At the optPBE-vdW level, LaNi2PN (Cmcm) shows a density of states within about 0.2 eV of the Fermi level of 0.695 states/eV per atom.
According to DD-r2SCANH, chalcopyrite AgGaS2 (I-42d) (-4.5% equibiaxial strain in (001)) has a calculated band gap of 2.59 eV. In the lab, unstrained AgGaS2 (chalcopyrite, I-42d) shows a band gap of 2.73 eV (300 K).
At the HSE12s level, tetradymite-type Sb2SeTe2 (R-3m) (at p = 4 GPa) shows a calculated band gap of 0.00 eV. Experiment gives Sb2SeTe2 (R-3m) at ambient pressure a band gap of 0.34 eV (296 K, optical transmission).
According to HSE06+BSE, YNbO4 (P2/c) (uniaxial [100] strain of +2.4%) has a binding energy of the lowest direct exciton of 1.101 eV, an energy of the lowest bright exciton of 4.835 eV and a refractive index at 589 nm with excitons of 2.237.
According to DFT-PBEsol, Ga2AlBP4 (R3m) has a volume of 18.0 Å³ per atom.
According to DFT-r2SCAN, ordered Sn0.5Ge0.5 (F-43m) has a lattice constant a of 6.128 Å, a density of 5.524 g/cm³, a mean distance to the nearest neighbour of 2.653 Å, a shortest distance from Ge to its first shell of neighbours of 2.653 Å and a longest distance from Ge to its first shell of neighbours of 2.653 Å.
According to r2SCAN+rVV10, Mg2CoSn (P63/mmc) (uniaxial strain ∥ [11-20]: +2%, transverse dimensions constant) has a calculated band gap of 0.00 eV.
According to OFR2, Ti5C2N3 (P-6m2) has an energy of formation of -1.10 eV per atom.